Simulation summary

crystal & symmetry & functional & volume [Å^3/atom] & measured \\
\hline
hexagonal RbZnAs & No. 194 & r2SCAN+rVV10 & 27.8 & - \\
Sc4O4(OH)3F & Pm & r²SCAN & 12.1 & - \\
rhombohedral Cs$_{2}$BiInBr$_{6}$ & No. 148 & r2SCAN+rVV10 & 39.4 & - \\
monoclinic LiNiO$_{2}$ & No. 14 & r2SCAN+U & 8.4 & - \\
A15 Nb$_{3}$Ir & - & LDA & 16.4 & volume 16.92 Å³/atom (diffraction) \\
TeBr2Cl2 & C2/c & r2SCAN+rVV10 & 31.5 & - \\
InSnSBr & Pmn21 & r2SCAN+rVV10 & 27.7 & - \\
monoclinic Cu$_{2}$SiS$_{3}$ & No. 9 & r²SCAN & 17.4 & - \\
tetragonal Ta$_{2}$B & No. 87 & r²SCAN & 13.6 & Ta2B (I4/mcm): volume 13.56 Å³/atom (diffraction) \\
tetragonal BaNi$_{2}$As$_{2}$ & No. 139 & r²SCAN & 20.1 & - \\
cubic SrIrAs & No. 198 & r2SCAN+rVV10 & 23.0 & - \\
rhombohedral KCd$_{4}$SbP$_{2}$ & No. 166 & r2SCAN+rVV10 & 26.1 & - \\
tetragonal SrNi$_{2}$P$_{2}$ & No. 139 & PBEsol & 15.0 & - \\
tetragonal RbPb$_{2}$Br$_{5}$ & No. 140 & r2SCAN+rVV10 & 31.7 & volume 32.05 Å³/atom (diffraction) \\
orthorhombic NaBO$_{2}$ & No. 36 & r2SCAN+rVV10 & 12.5 & NaBO2 (R-3c): volume 11.08 Å³/atom (diffraction) \\
tetragonal Lu(BF$_{4}$)F$_{2}$ & No. 115 & r²SCAN & 14.3 & - \\